First-principles data

Calculations on CuF₇OSn in P1 with r²SCAN+rVV10 yield a calculated E_gap of 0.00 eV.
Calculations on chromium manganese germanide (Cr₂MnGe) in I4/mmm with DFT (r2SCAN) yield a calculated E_gap of 0.00 eV.
Calculations on CuNO₆W in P2₁/c with r²SCAN+rVV10 yield a calculated E_gap of 0.66 eV.
With hybrid DFT (HSE06), we obtain for NaBaTaVO6 in P4/nmm a calculated E_gap of 1.75 eV.
With r²SCAN+U, we obtain for manganese ruthenium oxide (MnRuO₃) in R3̄ a calculated E_gap of 0.00 eV.
Calculations on barium manganese oxide (Ba₂Mn₂O₅) in C2 with hybrid DFT (HSE06) yield a calculated E_gap of 2.78 eV.
Calculations on BiAlO3 in Pbam with hybrid DFT (HSE06) yield a calculated E_gap of 3.07 eV.
Calculations on BCoO₆W in P4/nnc with r²SCAN+U yield a calculated E_gap of 1.42 eV.
Calculations on Br₂Mn₂S in I4̄m2 with r²SCAN+rVV10 yield a calculated E_gap of 2.75 eV.
With evGW0, we obtain for LiNO₃Si₂ in Pc a calculated E_gap of 8.03 eV.
With hybrid DFT (HSE06), we obtain for potassium oxide in Fddd a calculated E_gap of 3.00 eV.
Calculations on rubidium iron titanium fluoride (RbFe₅Ti₅F₃₆) in P2/m with r²SCAN+U yield a calculated E_gap of 3.69 eV.
Calculations on GeIrO₃ in P2₁/c with DFT (r2SCAN) yield a calculated E_gap of 0.00 eV.
Calculations on copper(I) vanadate in C2/c with DFT (r2SCAN) yield a calculated E_gap of 0.61 eV. In the lab, Cu3VO4 (I-42m) shows an optical gap of 1.17 eV (roughly, at an unstated temperature, by diffuse reflectance, on a powder).
Calculations on copper beryllium oxide (Cu₃BeO₄) in P4₂/mmc with hybrid DFT (HSE06) yield a calculated E_gap of 2.49 eV.
With DFT (r2SCAN), we obtain for PbY2ZrO6 in R3 a calculated E_gap of 3.75 eV.